Calculated properties

CaTiCo₁₀ [P6/mmm, no. 191] by rev-vdW-DF2 (remark: doubtful) => average DOS within approximately ±0.4 eV of the Fermi level 1.431 states/eV per atom, spin polarisation in the vicinity of the Fermi level -61.43 %, largest atomic spin magnetic moment 1.544 μ_B
Cu₂Se [Pn3̄m, no. 224], at 1.5 GPa by PET-OMat-S (machine-learned potential) => atomic volume 22.9 A^3/atom [measured: Cu2Se (F-43m) at ambient pressure: volume 16.60 Å³/atom (diffraction)]
ordered Sc₀.₅Al₀.₅N [Pna2₁, no. 33], -2.25% (100) biaxial strain, out-of-plane dimension fixed by PBEsol (remark: without LO-TO splitting) => top zone-centre optical mode 777 1/cm
FeIrNi₂ [Fm3̄m, no. 225] by PBE (remark: doubtful: a missing or small moment may come from starting with too little spin, or none) => density 12.88 g/cm³, mean NN distance 2.483 Å, unit cell dimension a 5.734 Å, avg. NN distance at the Ir site (8 neighbors) 2.483 Å
Sn₂Si₂CGe₃ [R3m, no. 160] by SCAN => atomic volume 22.0 A^3/atom
CsGeI₂Br [Pmmm, no. 47], +2% strain applied along the [100] axis by PBEsol => atomic volume 37.9 A^3/atom
ordered ZrGe₀.₅Si₀.₅O₄ [I4̄, no. 82], -3% (001) biaxial strain by PBE => calculated energy gap 4.17 eV
In₂Al₄N₃Sb₃ [P3m1, no. 156], at 6 GPa by rVV10 => calculated energy gap 0.00 eV
ordered YSc₀.₅In₀.₅N₂ [R3m, no. 160] by r2SCAN => harmonic average of the effective mass of holes over crystal directions 0.445 m₀
NaCl-type LaTe by PBE => average DOS within approximately ±0.2 eV of the Fermi level 0.726 states/eV per atom, average vF 6.164 10⁵ m/s, arithmetic mean of the Voigt and Reuss shear moduli 21.71 GPa, VRH Young's modulus 57.62 GPa, elastic stiffness constant C11 140.2 GPa, elastic stiffness constant C12 12.98 GPa
NbPdGe [P4/nmm, no. 129], using the VPdGe cell parameters by r2SCAN => average DOS within approximately ±0.2 eV of the Fermi level 0.583 states/eV per atom
Li₂Ag₂VO₄ [Amm2, no. 38] by r2SCAN => largest atomic spin magnetic moment 0.000 μ_B
half-Heusler ZrCoBi, -1.5% strain applied along the [110] axis by B3LYP => calculated energy gap 1.82 eV
SrZn2Ge2 [I4/mmm] by PBE => atomic volume 21.0 A^3/atom
ScGa3Al2N6 [Cm] by PBE => harmonic average of the effective mass of holes over crystal directions 1.436 m₀
rock-salt YN by HSE06 => calculated Eg (direct) 1.598 eV [measured: smallest direct gap 1.45 eV (powder, optical absorption edge)]
TiTaSi4 [P21/m], +0.5% biaxial strain in the (001) plane by PET-OMAD-S (machine-learned potential) => atomic volume 14.3 A^3/atom
HgCuBr2 [P-4m2] by LDA => average DOS within approximately ±0.2 eV of the Fermi level 0.611 states/eV per atom, average vF 2.483 10⁵ m/s
Sr₂Ti₂O₃Se₃ [Cmmm, no. 65], at 1.5 GPa by PBE => unit cell dimension a 7.568 Å, unit-cell parameter b 9.411 Å, c 5.174 Å, density 5.010 g/cm³, mean NN distance 2.357 Å, distance from oxygen to the closest atom in its first coordination shell 1.935 Å
Mo₃VS₈ [P6̄m2, no. 187] by PBE+D3(BJ) => average DOS within approximately ±0.4 eV of the Fermi level 0.154 states/eV per atom, spin polarisation in the vicinity of the Fermi level -23.17 %, largest atomic spin magnetic moment 0.718 μ_B
MgZnSe2 [Cm] by PBE (remark: doubtful: it includes the strain energy of another functional's geometry) => heat of formation -0.97 eV/atom
Hf₂TiRuN₄ [Pmmm, no. 47] by PBE => atomic volume 10.8 A^3/atom
Cr6Fe6C [Fd-3m] by PBE => heat of formation 0.12 eV/atom
OsGe [P2₁3, no. 198], +1.6% (111) biaxial strain by r2SCAN+rVV10 => calculated energy gap 0.39 eV
ordered CdS₀.₂₅Se₀.₅Te₀.₂₅ [Pm, no. 6], +1% (001) biaxial strain by LDA => strain energy 1.335 meV atom⁻¹, mean in-plane stress (negative in compression) 0.748 GPa
VHfTaC₃ [P3̄m1, no. 164], -0.8% strain applied along the [0001] axis by PBE => calculated energy gap 0.00 eV
ordered Sn₀.₅Si₀.₅O₂ [P2₁, no. 4], +0.5% (010) biaxial strain by PBEsol (remark: doubtful) => harmonic average of the effective mass of holes over crystal directions 4.648 m₀
SbPF₁₀ [P1̄, no. 2], using the BiPF₁₀ cell parameters by PBE+D3(BJ) => calculated energy gap 4.09 eV
KScPb₂O₆ [Amm2, no. 38] by PBE => atomic volume 16.0 A^3/atom
Cs₂LiBiCl₆ [P4/mmm, no. 123] by revPBE (remark: doubtful: it includes the strain energy of another functional's geometry) => heat of formation -1.49 eV/atom
GaBAsSb [Pmm2, no. 25] by PET-OMat-S (machine-learned potential) => atomic volume 21.1 A^3/atom
KNbO₃ [Pm3̄m, no. 221] by r2SCAN (remark: doubtful) => harmonic average of the effective mass of holes over crystal directions 1.471 m₀